First-principles data

Q: What does r²SCAN give for ZrTa3Pt2Ge4 (space group Cm) (+0.5% [001] uniaxial strain)?
A: The average volume per atom is 16.9 Å³/atom.

In the lab, unstrained ScTe (P63/mmc) shows a volume of 24.71 Å³/atom (293 K, diffraction).
Task: estimate the MACE-MPA-0 (machine-learned potential) result for ScTe (space group P63/mmc) ((0001) biaxial strain, ε = +1%).
Answer: average volume per atom 25.7 Å³/atom

In experiments on unstrained TiO2 (Pnma), the volume is 11.43 Å³/atom (diffraction).
Q: What does PBEsol give for ramsdellite-type TiO2 (-1.2% [001] uniaxial strain)?
A: The average volume per atom is 11.2 Å³/atom.

As measured, unstrained Mg2V2O7 (P21/c) has a volume of 11.74 Å³/atom (diffraction).
Task: estimate the PET-OMAD-S (machine-learned potential) result for alpha-Mg2V2O7 (space group P21/c) (-1% [010] uniaxial strain).
Answer: average volume per atom 11.7 Å³/atom

Q: What does HSE06 give for Sn2SO5 (space group P-421c)?
A: The average volume per atom is 17.6 Å³/atom.

Task: estimate the r²SCAN result for Mn3FePdNi3 (space group P4mm).
Answer: average volume per atom 12.8 Å³/atom

Task: estimate the PET-OMAD-S (machine-learned potential) result for ordered CoPSe0.75S0.25 (space group R3) ((11-20) biaxial strain, ε = +3%).
Answer: average volume per atom 14.3 Å³/atom

Q: What does PBEsol give for Sc3Zr2Co2 (space group C2/m) (at 12 GPa)?
A: The average volume per atom is 16.8 Å³/atom.

Task: estimate the PBEsol result for TiPt6Sn (space group P4/mmm).
Answer: average volume per atom 15.5 Å³/atom

Q: What does PBEsol give for PbMg2Se2Te (space group Immm) (+2.25% [001] uniaxial strain)?
A: The average volume per atom is 25.6 Å³/atom.

In the lab, CO2 (Pa-3) at ambient pressure shows a volume of 14.82 Å³/atom (150 K, diffraction).
Q: What does PET-MAD-S 1.6+D3(BJ) (machine-learned potential) give for CO2 (space group P42/mnm) (under an applied pressure of 2 GPa)?
A: The average volume per atom is 12.3 Å³/atom.

Task: estimate the rVV10 result for ordered GaSe0.625S0.375 (space group P3m1) (under an applied pressure of 0.5 GPa).
Answer: average volume per atom 24.1 Å³/atom

Q: What does MACE-MPA-0 (machine-learned potential) give for Hf5In (space group Cmmm)?
A: The average volume per atom is 22.1 Å³/atom.

Experimentally, unstrained WC (P-6m2) has a volume of 10.38 Å³/atom (diffraction).
Q: What does r²SCAN give for hexagonal WC (space group P-6m2) (+2.4% uniaxial strain along [1-100])?
A: The average volume per atom is 10.6 Å³/atom.

In the lab, unstrained CaC2 (P-1) shows a volume of 16.32 Å³/atom (diffraction).
Task: estimate the optB88-vdW result for CaC2 (space group I4/mmm) ((001) biaxial strain, ε = +1.5%).
Answer: average volume per atom 16.3 Å³/atom

In experiments on Zn2P2O7 (C2/c), the volume is 10.96 Å³/atom (diffraction).
Task: estimate the PBEsol result for Zn2P2O7 (space group P21/c).
Answer: average volume per atom 11.0 Å³/atom

As measured, unstrained Zr2Si (I4/mcm) has a volume of 19.29 Å³/atom (diffraction).
Q: What does r²SCAN give for Zr2Si (space group Pnma) ((001) biaxial strain, ε = +2.4%)?
A: The average volume per atom is 20.4 Å³/atom.

Task: estimate the HSE06 result for Hf2Zr4FeSn2 (space group Amm2).
Answer: average volume per atom 21.1 Å³/atom

Task: estimate the MACE-MPA-0 (machine-learned potential) result for CoCuO4 (space group I41md).
Answer: average volume per atom 9.5 Å³/atom

When C3H6N6O5 (P21/c) is measured, the volume is 9.64 Å³/atom (173 K, diffraction).
Q: What does rVV10 give for C3H6N6O5 (space group P21/c)?
A: The average volume per atom is 9.6 Å³/atom.

Q: What does HSE06 give for Cd5HgS5Te (space group P3m1) (under an applied pressure of 4 GPa)?
A: The average volume per atom is 25.5 Å³/atom.

Q: What does PET-OMat-S (machine-learned potential) give for Hf2Ir2Co2InSi (space group P-4m2)?
A: The average volume per atom is 15.8 Å³/atom.

Q: What does optB88-vdW give for infinite-layer SrCuO2 (space group P4/mmm)?
A: The average volume per atom is 13.4 Å³/atom.

Task: estimate the PBEsol result for Ni3In (space group P63/mmc) (at 4 GPa).
Answer: average volume per atom 12.2 Å³/atom

Experimentally, unstrained La3Ni2O6 (I4/mmm) has a volume of 13.83 Å³/atom (298 K, diffraction).
Task: estimate the PBEsol result for T′-type La3Ni2O6 ((001) biaxial strain, ε = +2.4%).
Answer: average volume per atom 13.8 Å³/atom

Q: What does r²SCAN give for Be2Zn3Se3Te2 (space group R3m) (at 1 GPa)?
A: The average volume per atom is 22.4 Å³/atom.

Task: estimate the MEAM (force field) result for Cr2Mn (space group C2/m).
Answer: average volume per atom 12.2 Å³/atom

Task: estimate the PBEsol result for Zr2SiC (space group P63/mmc).
Answer: average volume per atom 15.8 Å³/atom

In experiments on unstrained CaGe2O5 (P-1), the volume is 11.35 Å³/atom (diffraction).
Q: What does rigid-ion Morse (force field) give for CaGe2O5 (space group P-1) ((010) biaxial strain, ε = +3%)?
A: The average volume per atom is 12.3 Å³/atom.

Task: estimate the r²SCAN result for Zn2SnSiO6 (space group R3).
Answer: average volume per atom 9.8 Å³/atom

Q: What does HSE06 give for MgMnRu2 (space group R-3m) (remark: doubtful)?
A: The average volume per atom is 14.4 Å³/atom.

Task: estimate the WC result for Zr6CuSn (space group Pm-3).
Answer: average volume per atom 20.4 Å³/atom